DFT results

With PBEsol, we obtain for Al6Ru3Ti2Hf [Imm2] a lowest q = 0 optical phonon frequency ν_opt (minus sign if imaginary) of 79.54 cm-1. Calculations on Mn2OSe [I-42d] (on the lattice of Zn2OSe) with PET-OMat-S (machine-learned potential) yield a lowest q = 0 optical phonon frequency ν_opt (minus sign if imaginary) of 52.94 cm-1. With HSE06, we obtain for Pt3S8 [R-3] a formation energy of -0.13 eV/atom. Calculations on Be2FrBO3F2 [R32] (+2% biaxial strain in the (0001) plane) with r2SCAN (remark: without LO-TO splitting) yield a highest-frequency Γ mode without LO–TO splitting of 1246 cm-1. Calculations on MnK2Cl4Br2 [I4/mmm] (-1.2% biaxial strain in the (001) plane) with MACE-MPA-0 (machine-learned potential) (remark: without LO-TO splitting) yield a highest-frequency Γ mode without LO–TO splitting of 326 cm-1. Measurements on Pb3O4 (P42/mbc) find a band gap of 2.1 eV (n-type). Calculations on Pb3O4 [P21/c] (on the lattice of Sn3O4) with HSE06 yield a calculated E_gap of 2.77 eV. With r2SCAN, we obtain for Al4In2N3As3 [P3m1] a formation energy of -0.48 eV/atom. Calculations on GaAgRhCa2 [Imm2] (on the lattice of Ca2RhCuGa) with r2SCAN yield a lowest q = 0 optical phonon frequency ν_opt (minus sign if imaginary) of 85.31 cm-1. Calculations on NbTi2Si3 [P-6m2] with r2SCAN yield a cell volume per atom of 15.2 Å³ per atom. Calculations on ScNaRb2Cl6 [Fm-3m] (on the lattice of Rb2NaAlCl6) with PBEsol (remark: doubtful: two programs disagree under PBEsol) yield a median of the optical transition energies of 9.303 eV. In the lab, Sb2Te3 (R-3m) shows a volume of 31.97 Å³/atom (302 K, diffraction). With r²SCAN+D3(BJ), we obtain for Sb2Te3 [P-3m1] a cell volume per atom of 33.3 Å³ per atom. Calculations on Ca2Zn2SiAl [P-6m2] with WC yield an electronic density of states near the Fermi level (within about 0.2 eV) of 0.466 states/eV per atom. With r2SCAN, we obtain for SnP3 [Pmm2] (on the lattice of SnAs3) a lowest q = 0 optical phonon frequency ν_opt (minus sign if imaginary) of -303.9 cm-1. With AM05, we obtain for Ba2Ge3Si [P-6m2] an electronic density of states near the Fermi level (within about 0.2 eV) of 0.529 states/eV per atom. Calculations on AuKICl [R3m] with PBEsol yield a CBM effective mass of 0.58 mₑ. With PET-MAD-S 1.6 (machine-learned potential), we obtain for Zr3Ge3N8 [R-3m] a compression modulus of 211 GPa. Calculations on AlNaSe2 [I4/mcm] with PBEsol yield a formation energy of -1.01 eV/atom. Calculations on Y2SiTe [C2/m] with HSE06 yield an electronic density of states near the Fermi level (within about 0.4 eV) of 0.216 states/eV per atom. Calculations on rock-salt LuSe [Fm-3m] with WC yield an electronic density of states near the Fermi level (within about 0.4 eV) of 0.457 states/eV per atom. With SevenNet-0 (machine-learned potential), we obtain for CuGeAs2 [I-42d] a formation energy of 0.01 eV/atom. Calculations on Pb4SSe2Te [R3m] with SevenNet-l3i5 (machine-learned potential) yield a compression modulus of 44 GPa. With LDA, we obtain for TaO [Fm-3m] (on the lattice of TaC) an electronic density of states near the Fermi level (within about 0.2 eV) of 0.638 states/eV per atom and a mean magnitude of the group velocity on the Fermi surface of 8.203 10⁵ m/s. With HISS+SOC, we obtain for AlZn2Mo [P4/mmm] a lowest q = 0 optical phonon frequency ν_opt (minus sign if imaginary) of 175.5 cm-1. Calculations on InAl2Ca2 [Immm] with rVV10 yield an electronic density of states near the Fermi level (within about 0.2 eV) of 0.637 states/eV per atom. Calculations on Al5Ru [P-62m] with MACE-MPA-0 (machine-learned potential) yield a lowest q = 0 optical phonon frequency ν_opt (minus sign if imaginary) of 121.8 cm-1. With r2SCAN, we obtain for Ga3SbN3As [P3m1] a formation energy of -0.32 eV/atom. With r2SCAN, we obtain for Ga3AlP2Sb2 [C2] (-3% biaxial strain in the (100) plane, other dimensions held) a lowest q = 0 optical phonon frequency ν_opt (minus sign if imaginary) of 71.64 cm-1, an orientationally averaged electronic relative permittivity εr,∞ of 10.94 and a zero-frequency electronic refractive index (directional average) of 3.308. With HSE06, we obtain for GaIn2BSb2As2 [Pmm2] a calculated E_gap of 0.00 eV. With r2SCAN, we obtain for LiAgGa2S4 [I-42m] a CBM effective mass of 0.25 mₑ. Calculations on Ga5P2As3 [I-4m2] with vdW-DF2 yield a formation energy of -0.35 eV/atom. With HSE06, we obtain for Ti2ScN3 [P-3m1] (on the lattice of ScHf2N3) an electronic density of states near the Fermi level (within about 0.2 eV) of 0.267 states/eV per atom. With rVV10, we obtain for C6N6O3 [P63/m] a compression modulus of 14 GPa.